DFT results

Task: estimate the DFT (PBE) result for ordered Ta0.25Nb0.75C (Cmmm, #65) (under biaxial strain of -2% in the (001) plane).
Answer: average volume per atom 10.9 Å3/atom

Q: What does PET-MAD-S 1.6 (machine-learned potential) give for ordered Ge0.5Si0.5O2 (C2, #5) (under biaxial strain of -1% in the (001) plane)?
A: The average volume per atom is 15.1 Å3/atom.

Q: What does PET-OMAD-S (machine-learned potential) give for WTeO6 (P4cc, #103) (external pressure of 2.5 GPa)?
A: The average volume per atom is 13.3 Å3/atom.

Task: estimate the DFT (r2SCAN) result for KMgSb (P4/nmm, #129).
Answer: average volume per atom 32.0 Å3/atom
When it is measured, the volume is 31.65 Å³/atom (diffraction).